Computed values

According to r2SCAN, CuGa2AsTe2 in I-4m2 has a theoretical density of 5.74 g cm⁻³, a formation energy with respect to competing phases of 17 meV/atom and a cohesive energy of the solid of 3.19 eV per atom.
At the r2SCAN level, DyAl2Si2 in P-3m1 shows a theoretical density of 4.55 g cm⁻³, a formation energy with respect to competing phases of -6 meV/atom and a density of states at the Fermi energy of 0.30 per eV per atom.
At the r2SCAN level, Th2Mn12P7 in P-6 (elements: metals) (remark: another defect is cheaper) shows a ΔE for the lowest-energy site swap of two unlike atoms of 3.07 eV.
According to PBEsol, the (001) surface of Sc4Mg3Cu in P4/mmm has a surface energy γ of 1.03 J m⁻².
At the r2SCAN level, ScF in R-3m shows a calculated bandgap energy of 0.00 eV.
At the r²SCAN+D4 level, NdB in Cmcm shows an energy barrier for interlayer sliding of 4.95 meV/Å^2 and a sliding energy barrier (higher value if there are two interlayer gaps) of 4.95 meV/Å^2.
According to B3LYP, cubic PbTiO3 has a formation energy of -2.47 eV per atom. Measurements on PbTiO3 (distorted CaTiO3 type, P4mm) find a formation enthalpy of -286.5 kcal/mol (298 K).
At the r²SCANh level, Ca2BiO2(AsO4) in Cmc2_1 shows a calculated minimum direct band gap of 4.56 eV, a theoretical density of 5.22 g cm⁻³ and a formation energy with respect to competing phases of -26 meV/atom.
At the r2SCAN level, trirutile CuTa2O6 shows a net magnetic moment μ of 0.00 Bohr magnetons per atom.
At the r2SCAN level, Ca2Ga2GeO7 in P2_1 shows a K0 of 94 GPa.
According to r2SCAN, Sr2Zn2In in C2/c has a theoretical density of 5.07 g cm⁻³, a formation energy with respect to competing phases of 5 meV/atom, a cohesive energy of the solid of 2.15 eV per atom and a density of states at the Fermi energy of 0.43 per eV per atom.
At the LDA level, anti-CdI2-type Ta2C shows a theoretical density of 15.49 g cm⁻³, a formation energy with respect to competing phases of -80 meV/atom and a density of states at the Fermi energy of 0.21 per eV per atom. In experiments on Ta2C (P-3m1), the density is 15.1 g/cm³ (298 K).
At the the study of a defect in HSE06 (with r²SCAN+rVV10's lattice and size correction) level, the point defect Cl_S in Rb2(SH)I in P2_1/m shows a HSE06 defect acceptor level above the VBM of 2.68 eV, a HSE06-calculated depth ΔE of the deepest defect level from the closer of Ec and Ev of 1.85 eV and a HSE06 donor transition level of the dopant below the conduction-band minimum of 1.85 eV.
According to r²SCAN+D4, tetradymite-type Sb2Te2Se has a formation energy of -0.19 eV per atom.
At the r2SCAN level, the (001) face of Zr4Si3Sb5 in P-42m shows a WF of 4.95 eV.
At the r2SCAN level, La4YIrSb2 in Pnma (remark: the magnetic order is undecided) shows a maximum magnetic moment on an individual atom of 0.03 μ_B, a net magnetization of 0.01 T and an unsigned degree of spin polarisation at EF of 9 %.
According to r²SCAN+rVV10, the (11-3) face of ZrNi3As2 in C2/m (spin polarisation off) has a surface energy γ of 1.42 J m⁻².
At the r2SCAN level, the point defect P_i in V3B2 in P4/mbm (remark: with one B atom pushed out of its site) shows a ΔV on adding one P atom of 16.2 Å³.
At the r2SCAN level, BaW31 in Fm-3m shows a net magnetic moment μ of 0.00 Bohr magnetons per atom.
At the r2SCAN level, In2TeO6 in P321 shows a theoretical density of 6.76 g cm⁻³, a formation energy with respect to competing phases of -96 meV/atom and a cohesive energy of the solid of 4.26 eV per atom.
According to r2SCAN, the (20-1) face of Y4Co4Ga in C2/m has a surface energy γ of 1.21 J m⁻².
At the r2SCAN level, V7Mo in R-3m shows a formation energy of -0.04 eV per atom.
At the r²SCAN+rVV10 level, the (010) face of Li5AlCl8 in Cmmm shows a semi-local DFT electron affinity (EA) of 1.71 eV and an ionization potential (semilocal DFT) of 7.74 eV.
According to r²SCAN+rVV10, Ba3CaZn2 in P4mm has a calculated bandgap energy of 0.00 eV.
At the the study of a defect in HSE06 (with r²SCAN+rVV10's lattice and size correction) level, interstitial Li in Cu2GaAlTe4 in I-4 shows a depth of the defect donor level from the conduction band edge (HSE06 hybrid functional) of 0.16 eV, a HSE06 defect acceptor level above the VBM of 1.53 eV and a HSE06-calculated depth ΔE of the deepest defect level from the closer of Ec and Ev of 0.16 eV.
At the r²SCAN+rVV10 level, Li2MgPb in Fm-3m shows a theoretical density of 5.33 g cm⁻³, a formation energy with respect to competing phases of 32 meV/atom, a cohesive energy of the solid of 2.34 eV per atom and a density of states at the Fermi energy of 0.21 per eV per atom.
At the r²SCAN+rVV10 level, Ba2MgAl7 in P-4m2 shows an average volume per atom of 24.2 Å³ per atom.
At the HSE06 level, orthorhombic YAlO3 shows a calculated bandgap energy of 7.36 eV.
At the DD-r²SCANH with spin-orbit coupling level, stannite-type Cu2ZnSiSe4 shows a calculated bandgap energy of 1.52 eV. When Cu2ZnSiSe4 (Pmn21) is measured, the band gap is 2.35 eV (roughly, a direct gap, at room temperature, by electrolyte electroreflectance, on a single crystal).
According to r²SCAN+rVV10, La3Cu2In3 in Cmcm has a K0 of 58 GPa.
According to r2SCAN, the neutral point defect V_N in Y3N2 in R-3m has a vacancy-induced change in total magnetic moment of 0.99 μ_B.
According to r2SCAN, ZrTiInN in P6_3mc has a shear modulus of 92 GPa and an E of 229 GPa.